Task: estimate the DFT (PBEsol) result for tetragonal dihafnium nitride (Hf2N) (#136).
Answer: density of states within about 0.2 eV of the Fermi energy 0.406 states/eV per atom

Q: What does PBEsol+D3(BJ) give for B1 argentous fluoride?
A: The atomic volume is 14.1 Å³/atom.
Experiment gives AgF (Fm-3m) a volume of 14.89 Å³/atom (diffraction).

Task: estimate the DFT (PBEsol) result for chalcopyrite BeSnAs2 (I-42d) (-0.5% uniaxial strain along [110]).
Answer: min. optical phonon freq. at Γ (imag. as negative) 75.31 cm⁻¹

Task: estimate the DFT (PBE) result for Zn3STe2 (C222) (-1.2% biaxial strain in the (001) plane).
Answer: hole eff. mass (directional harmonic avg.) 0.233 m_e, strain energy 1.671 meV per atom and avg. in-plane stress (+ = tension) -0.811 GPa

Task: estimate the DFT (PBE) result for tetragonal iron dichloride (FeCl2) (#136) ((001) biaxial strain, ε = -2.4%) (remark: not the ground state).
Answer: atomic volume 20.5 Å³/atom
When unstrained FeCl2 (R-3m) is measured, the volume is 21.91 Å³/atom (diffraction).

Task: estimate the DFT (PBEsol) result for orthorhombic TaCrS4 (#65).
Answer: crystal density 5.429 g/cm³, nearest-neighbor distance averaged over all atoms 2.338 angstrom, unit-cell edge length a 7.998 angstrom, cell length b 8.158 angstrom, c-axis lattice parameter 3.386 angstrom and average distance from the S site to its 3 nearest neighbors 2.370 angstrom

Q: What does DFT (PBEsol) give for CoPd (Cmmm)?
A: The crystal density is 10.84 g/cm³, the nearest-neighbor distance averaged over all atoms is 2.521 angstrom, the unit-cell edge length a is 5.248 angstrom, the cell length b is 10.51 angstrom, the c-axis lattice parameter is 3.673 angstrom and the average distance from the Pd site to its 12 nearest neighbors is 2.636 angstrom.

Q: What does SevenNet-0 (machine-learned potential) give for WC-type molybdenum monophosphide?
A: The atomic volume is 14.6 Å³/atom.
Experiment gives it a volume of 14.35 Å³/atom (diffraction).

Task: estimate the MACE-MPA-0 (machine-learned potential) result for ScIrPd (Imma).
Answer: atomic volume 17.2 Å³/atom

Task: estimate the Buckingham (force field) result for titanium(IV) oxide(B) (#12) (P = 6 GPa).
Answer: atomic volume 11.6 Å³/atom
In experiments on TiO2 (P42/mnm) at ambient pressure, the volume is 10.39 Å³/atom (diffraction).

Q: What does DFT (PBEsol) give for 2H-CuGaO2 (P63/mmc) (+1% biaxial strain in the (0001) plane)?
A: The theoretical bandgap energy is 0.91 eV.
In the lab, unstrained CuGaO2 (delafossite) shows an optical gap of 3.6 eV (direct absorption edge).

Task: estimate the r2SCAN+rVV10 result for monoclinic Ni3PtSi4 (#6).
Answer: density of states within about 0.2 eV of the Fermi energy 0.253 states/eV per atom